{"formula": "Sc2Ru4GaSn", "sg": "P4/mmm", "xc": "AM05", "DOS within ~0.2 eV of E_F [states/eV per atom]": 1.132}
{"formula": "La2Ga2ZnCd", "sg": "P-3m1, No. 164", "xc": "PBEsol", "formation energy from the elements [eV per atom]": -0.50}
{"formula": "A15 V3Sn", "case": "-1.2% uniaxial deformation along [111]", "xc": "r²SCAN", "computed E_g [eV]": 0.00, "measured": "unstrained V3Sn (A15, Pm-3n): band gap = 0 eV (a metal, no gap)"}
{"formula": "Cr4Al11", "sg": "P-1, No. 2", "case": "+3.6% uniaxial deformation along [100]", "xc": "TM", "DOS within ~0.4 eV of E_F [states/eV per atom]": 0.450, "spin polarization near the Fermi level [%]": -39.68, "highest spin magnetic moment among all atomic sites [μB]": 1.764}
{"formula": "Ba2Cu4Sn3Bi", "sg": "P-4m2", "case": "-1% biaxial strain in the (100) plane", "xc": "PBEsol", "atomic volume [Å³ per atom]": 23.0}
{"formula": "GeSiC", "sg": "Ima2, No. 46", "xc": "r²SCAN", "atomic volume [Å³ per atom]": 13.7}
{"formula": "Y6As2SbBi3", "sg": "C2/m, No. 12", "xc": "PET-MAD-S 1.6 (machine-learned potential)", "incompressibility [GPa]": 57}
{"formula": "MgRh2S4", "sg": "Fd-3m", "xc": "r²SCAN", "formation energy from the elements [eV per atom]": -0.90}
{"formula": "C14H14N4O6", "sg": "P-1, No. 2", "xc": "r2SCAN+D3(BJ)", "atomic volume [Å³ per atom]": 8.7, "measured": "volume = 9.58 Å³/atom (150 K, diffraction)"}
{"formula": "Heusler MnCo2Si", "sg": "Fm-3m", "case": "+2.4% biaxial strain in the (001) plane", "xc": "HSE06", "total magnetic moment per atom [Bohr magnetons per atom]": 1.27, "measured": "unstrained MnCo2Si (L2_1 Heusler, Fm-3m): saturation moment per atom = 1.25 μB"}
{"formula": "BaCdAsF", "sg": "P4/nmm, No. 129", "case": "+1.5% uniaxial deformation along [001]", "xc": "GW (G₀W₀@HSE06)", "computed E_g [eV]": 2.02}
{"formula": "TiSeS4", "sg": "P2/m, No. 10", "case": "ε_biax = -1.2% in the (100) plane", "xc": "r2SCAN+D3(BJ)", "threshold energy for strong absorption (10 per micrometer) [eV]": 1.134, "optical reflectance for 589 nm light [%]": 35.13, "index of refraction n for 589 nm light": 3.095, "extinction coefficient κ (λ = 589 nm)": 1.522, "index of refraction n for 193 nm light": 0.798, "extinction coefficient κ (λ = 193 nm)": 2.123}
{"formula": "A15 Cr3Ru", "sg": "Pm-3n, No. 223", "xc": "PET-OMat-S (machine-learned potential)", "atomic volume [Å³ per atom]": 12.4}
{"formula": "Ni2CuIn", "sg": "P4/mmm, No. 123", "xc": "r²SCAN", "optical reflectance for 589 nm light [%]": 55.04, "index of refraction n for 589 nm light": 2.208, "extinction coefficient κ (λ = 589 nm)": 3.058, "index of refraction n for 193 nm light": 1.391, "extinction coefficient κ (λ = 193 nm)": 1.975}
{"formula": "Mg2CoCuO6", "sg": "R3, No. 146", "case": "at the lattice parameters of Mg2IrCuO6", "xc": "PBEsol", "DOS within ~0.2 eV of E_F [states/eV per atom]": 0.778, "spin polarization near the Fermi level [%]": -9.00, "highest spin magnetic moment among all atomic sites [μB]": 1.208}
{"formula": "W3PtS6Se2", "sg": "C2/m, No. 12", "xc": "mTASK", "DOS within ~0.4 eV of E_F [states/eV per atom]": 0.333}
{"formula": "Gd2B3C2", "sg": "Cmmm, No. 65", "xc": "r²SCAN", "atomic volume [Å³ per atom]": 12.5}
{"formula": "Cs2NaLaF6", "sg": "I4/m, No. 87", "xc": "PBEsol", "calculated density [g/cm^3]": 4.594, "average nearest-neighbour interatomic distance [angstrom]": 2.489, "a-axis length [angstrom]": 6.518, "c-axis length [angstrom]": 9.218, "mean bond length between the Cs site and its 8 nearest neighbours [angstrom]": 3.250}
{"formula": "HfTe3 (hafnium tritelluride)", "sg": "Cmcm, No. 63", "xc": "rev-vdW-DF2", "atomic volume [Å³ per atom]": 29.1}
{"formula": "La2Rh4CoAs3", "sg": "P-4m2", "xc": "HSE06", "computed E_g [eV]": 0.00}
{"formula": "Cs2InSb", "sg": "P21/m", "case": "+0.5% uniaxial strain along [010]", "xc": "HSE06", "computed E_g^dir [eV]": 0.799, "m_h* (harmonic average over directions) [m_e]": 1.269, "strain energy E_s [meV atom⁻¹]": 0.104, "uniaxial stress σ (positive in tension) [GPa]": 0.133}
{"formula": "Ti3Pd4Si4", "sg": "Immm, No. 71", "xc": "r²SCAN", "calculated density [g/cm^3]": 6.872, "average nearest-neighbour interatomic distance [angstrom]": 2.451, "a-axis length [angstrom]": 3.854, "unit-cell parameter b [angstrom]": 6.752, "c-axis length [angstrom]": 12.66, "mean first-shell distance at the Ti site [angstrom]": 2.846}
{"formula": "Fe3Au8", "sg": "C2/m, No. 12", "case": "without spin polarization", "xc": "r²SCAN", "atomic volume [Å³ per atom]": 15.8}
{"formula": "Nb2MoO8", "sg": "C2/m, No. 12", "xc": "r²SCAN", "a-axis length [angstrom]": 20.67, "unit-cell parameter b [angstrom]": 3.795, "c-axis length [angstrom]": 3.876, "calculated density [g/cm^3]": 4.476, "average nearest-neighbour interatomic distance [angstrom]": 1.882, "β angle of the conventional unit cell [degrees]": 90.31}
{"formula": "Ca2Ge4Se3S3", "sg": "P2/m, No. 10", "xc": "r²SCAN", "computed E_g^dir [eV]": 0.937}
{"formula": "Cd3MgS2Te2", "sg": "R3m, No. 160", "xc": "MS0", "remark": "doubtful: it includes the strain energy of another functional's geometry", "formation energy from the elements [eV per atom]": -0.67}
{"formula": "ZrSPo", "sg": "Pnma", "xc": "rVV10", "remark": "without LO-TO splitting", "highest-frequency Γ mode without LO–TO splitting [cm^-1]": 299}
{"formula": "ScHf2NbC4", "sg": "P2/m, No. 10", "xc": "BEEF-vdW", "formation energy from the elements [eV per atom]": -0.83}
{"formula": "Cd2Zn4SeTe5", "sg": "P3m1, No. 156", "xc": "PBEsol", "a-axis length [angstrom]": 4.324, "c-axis length [angstrom]": 21.34, "calculated density [g/cm^3]": 5.784, "average nearest-neighbour interatomic distance [angstrom]": 2.620}
{"formula": "geikielite (magnesium metatitanate)", "sg": "R-3, No. 148", "case": "uniaxially strained by -4.5% along [0001], zero transverse strain", "xc": "HSE06+BSE", "E_B of the lowest-lying direct exciton [eV]": 0.921, "lowest bright exciton energy [eV]": 4.525, "RI at 589 nm (incl. excitons)": 2.240, "measured": "unstrained MgTiO3 (geikielite (hexagonal), R-3): refractive index = 2.19 (mean index)"}
{"formula": "Y4V3GaO12", "sg": "P-1, No. 2", "xc": "MACE-MPA-0 (machine-learned potential)", "incompressibility [GPa]": 175}
{"formula": "PbGe2SSe2", "sg": "Imm2, No. 44", "xc": "SOGGA11", "remark": "doubtful: it relaxed to a cell whose proportions differ from the given one's by over 8%", "formation energy from the elements [eV per atom]": -0.21}